When ilmenite NaNbO3 (biaxial ε_∥ = -2%, (0001) plane) is calculated with vdW-DF2, the E_strain is 9.293 meV atom⁻¹ and the direction-averaged in-plane stress σ_ip (positive for tension) is -5.433 GPa. We ran WC on LaBiTiAlO6 (R3) and found that its DOS near E_F (about ±0.2 eV) is 0.297 states/eV per atom, its near-E_F spin polarization is 82.35 % and its highest spin magnetic moment among all atomic sites is 0.521 μB. We ran DFT (PBEsol) on monoclinic WP2 (under uniaxial strain of -1.5% in the [100] direction) (remark: without LO-TO splitting) and found that its ω_max(Γ) is 508 cm-1. In experiments on unstrained WP2 (C2/m), the highest zone-centre phonon is 508 cm⁻¹ (single crystal, Raman scattering). We ran PET-OMAD-S (machine-learned potential) on HfNb2AlC4 (Pmmm) and found that its Voigt–Reuss–Hill shear modulus is 171.6 GPa, its Hill-averaged Young's modulus is 421.3 GPa, its Poisson's ratio (Hill) is 0.227, its polycrystalline longitudinal elastic wave velocity v_l is 7.658 km s⁻¹, its polycrystalline shear wave velocity is 4.549 km s⁻¹ and its Debye temperature from elastic constants is 674.4 K. When Cd6STe5 (P-3m1) is calculated with MACE-MPA-0 (machine-learned potential) (remark: without LO-TO splitting), the ω_max(Γ) is 159 cm-1. We ran r2SCAN meta-GGA on Ti2TaMo3 (P3m1) and found that its phonon resistivity ρ_ph perpendicular to c at room temperature is 25.14 μΩ cm, its e-ph resistivity at room temperature (I ∥ c) is 21.31 μΩ cm, its electron-phonon interaction constant lambda is 0.508 and its electron mean free path at room temperature is 4.076 nm. We ran HSE12 on MgHg2ZnTe4 (Pmm2) and found that its directionally averaged hole effective mass (harmonic mean) is 0.209 mₑ, its Voigt–Reuss–Hill shear modulus is 17.02 GPa, its Hill-averaged Young's modulus is 45.04 GPa, its highest zone-center phonon frequency of the computed cell is 250.2 cm-1, its Poisson's ratio (Hill) is 0.323 and its polycrystalline longitudinal elastic wave velocity v_l is 3.219 km s⁻¹. When Al2PN (P4/mmm) is calculated with HSE06 hybrid DFT, the DOS near E_F (about ±0.4 eV) is 0.117 states/eV per atom and the highest zone-center phonon frequency of the computed cell is 560.9 cm-1.